First-principles data

neodymium nitride (P6₃mc, No. 186)
functional: r2SCAN
remark: without LO-TO splitting
ω_max(Γ): 409 cm⁻¹

CsAlO2 (I4/mmm)
functional: r2SCAN0
remark: without LO-TO splitting
ω_max(Γ): 885 cm⁻¹

MgAl2Ti3O10 (Amm2)
functional: r2SCAN
remark: without LO-TO splitting
ω_max(Γ): 833 cm⁻¹

gallium oxide (Cmc2₁, No. 36)
functional: r2SCAN
remark: without LO-TO splitting
ω_max(Γ): 887 cm⁻¹
observed: Ga2O3 (monoclinic beta, C2/m): highest zone-centre phonon = 766.7 cm⁻¹ (single crystal, 300 K, Raman scattering)